- MoSi2-type ZnTi₂ in I4/mmm, #139: SOGGA calculated band gap 0.00 eV
- SiGeN₂O in P2₁, #4: DD-RSH-CAM calculated band gap 7.04 eV
- MgNa₂SiTe₄ in I-42m, #121: TASK calculated band gap 2.00 eV
- In₂TeS₄ in I4/m, #87: HSE06 calculated band gap 2.44 eV
- AgAuHgSiSeTe3 in P1: HSEsol calculated band gap 0.62 eV
- WGe2 in P6222: SG4 calculated band gap 0.00 eV
- rutile-type zirconium dioxide in P4₂/mnm, #136: HSE06 calculated band gap 5.25 eV [experiment: ZrO2 (phase not stated): band gap 5.8 eV (indirect)]
- SnMg₂SiN₄ in I-42m, #121, pressurized to 15 GPa: r2SCAN calculated band gap 2.34 eV
- CuRh₂Ge in Fm-3m, #225: rMS-RPBEl calculated band gap 0.00 eV
- HfV3Al2C2 in P3m1: HSE06 calculated band gap 0.00 eV
- AlB₅P₅As in Pm, #6, ε_[010] = +1%, uniaxial: HSE06 calculated band gap 0.74 eV
- Nb₃C₂ in R-3c, #167, keeping the Zr₃C₂ lattice: HSE06 calculated band gap 0.00 eV
- BaIrRhO6 in P312, -0.5% uniaxial strain along [0001]: HSE06 (remark: doubtful) calculated band gap 0.47 eV
- Ga₃Ba₃Ge₂SbO₁₄ in P321, #150: DD-r2SCANH+SOC calculated band gap 6.57 eV
- ordered FeSi₀.₂₅Ge₀.₇₅ in Im-3m, #229: TPSS calculated band gap 0.00 eV
- T′-La2CuO4 in I4/mmm, +3% biaxial strain in the (110) plane: AM05 calculated band gap 0.00 eV
- KIBr₂ in R-3m, #166: DD-RSH-CAM calculated band gap 4.52 eV
- PtNb₂ in I4/mcm, #140, pressurized to 3 GPa: HSE06 calculated band gap 0.00 eV [experiment: PtNb2 (P42/mnm) at ambient pressure: band gap 0 eV (a metal, no gap)]
- Pb₂Cl₅F in I4mm, #107: HSE06 calculated band gap 1.96 eV
- Al₄YMg in P-3m1, #164: HSE06 calculated band gap 0.00 eV
- VSr₃PO₈ in R3m, #160: HSE06 calculated band gap 5.63 eV
- Ni₂GeSb in P-6m2, #187: HSE06 calculated band gap 0.00 eV
- MnGa2S4 in I-4, +3% biaxial strain in the (001) plane, other dimensions held: DD-r2SCANH calculated band gap 3.52 eV [experiment: unstrained MnGa2S4 (I-4): band gap 3.75 eV (single crystal, along c, spectroscopic ellipsometry)]
- Ag₆Si in C2/m, #12: HSE06 calculated band gap 0.00 eV
- AuV₈ in I4/mmm, #139, biaxially strained by +2% in the (001) plane, cell otherwise fixed: HSE06 calculated band gap 0.00 eV
- Cu2GeS2Te in Cm: HSE06 calculated band gap 1.02 eV
- HgPd₅ in Cmmm, #65: PBEsol calculated band gap 0.00 eV
- RuPbTeO₆ in P312, #149, (0001) biaxial strain, ε = +1%: HSE06 calculated band gap 1.78 eV
- AlB2-type MgB2 in P6/mmm, +1.5% uniaxial strain along [11-20]: mBEEF calculated band gap 0.00 eV [experiment: unstrained MgB2 (P6/mmm): band gap 0 eV (a metal, no gap)]
- ZrAlSe in P4/nmm, on the lattice of ZrGaSe: WC calculated band gap 0.00 eV
- CdBeGe₂As₄ in I-4, #82, ε_[001] = +1%, uniaxial: DSH+SOC calculated band gap 0.88 eV
- BaAu2SiTe3Se in P1, +1.6% uniaxial strain along [100], other dimensions held: HSE06 calculated band gap 1.48 eV